- sulphur in #58, pressurized to 6 GPa: rev-vdW-DF2 calculated bandgap 1.06 eV [measured: S (native sulfur, Fddd) at ambient pressure: band gap = 2.6 eV (approximate)]
- hexagonal Al4SiC4, +2% [0001] uniaxial strain, lateral dimensions fixed: r2SCANh calculated bandgap 1.98 eV [measured: unstrained Al4SiC4 (hexagonal, P63mc): band gap = 2.4 eV (single crystal, UV-Vis-NIR transmittance)]
- Fe2CoMn3 in #10: PET-OMat-S (machine-learned potential) (remark: not the ground state) average volume per atom 10.9 Å^3/atom
- CoAg in #11: EAM (force field) (remark: doubtful) average volume per atom 14.3 Å^3/atom
- MgTi2C in R-3m: vdW-DF-cx (remark: doubtful: it includes the strain energy of another functional's geometry) E_f -0.55 eV per atom
- BaVAs2O8 in #12, under biaxial strain of +1% in the (001) plane: CHGNet 0.3.0 (machine-learned potential) average volume per atom 15.4 Å^3/atom [measured: unstrained BaVAs2O8 (P21/c): volume = 13.99 Å³/atom (diffraction)]
- Ti3Ir4 in #139: r2SCAN E_f -0.54 eV per atom
- HfAgF6 in #123, P4/mmm ordering, 33% unlike pairs: r2SCAN-L calculated bandgap 0.00 eV
- WCo7 in #225: PBEsol+SOC density of electronic states g(E) within roughly 0.2 eV on either side of the Fermi level 1.068 states/eV per atom, highest spin magnetic moment among all atomic sites 1.810 μ_B, magnitude of the largest atomic orbital magnetic moment 0.085 μ_B
- ErV2 in #191: HSE06 average volume per atom 18.0 Å^3/atom
- CrRuFe2P4 in #6: r2SCAN average Cr-site bond length (6 nearest neighbors) 2.369 angstrom
- Co3Ni2Si5 in #12, cell parameters taken from Co3Pt2Si5: PBEsol density of electronic states g(E) within roughly 0.2 eV on either side of the Fermi level 0.523 states/eV per atom